Calculated properties

compound & symmetry & experiment & functional & result \\
\hline
K7TaAs4 & Pmn21, No. 31 & band gap = 1.8 eV & HSEsol & theoretical minimum direct band gap 1.79 eV; theoretical band gap in the presence of spin-orbit coupling 1.78 eV; mass density 3.29 g/cm³; decomposition energy (negative if stable) -32 meV atom⁻¹ \\
SiO2 & I213, No. 199 & SiO2 (P42/mnm): optical gap = 8.75 eV (single crystal, 290 K, optical absorption threshold) & HSE & theoretical minimum direct band gap 7.65 eV \\
CaSnF6 & Cmcm, No. 63 & - & HSE & theoretical minimum direct band gap 8.09 eV \\
Na3BiO4 & P2/c, No. 13 & band gap = 2.61 eV (monoclinic, powder) & HSE & theoretical minimum direct band gap 2.85 eV; mass density 5.45 g/cm³; decomposition energy (negative if stable) -62 meV atom⁻¹ \\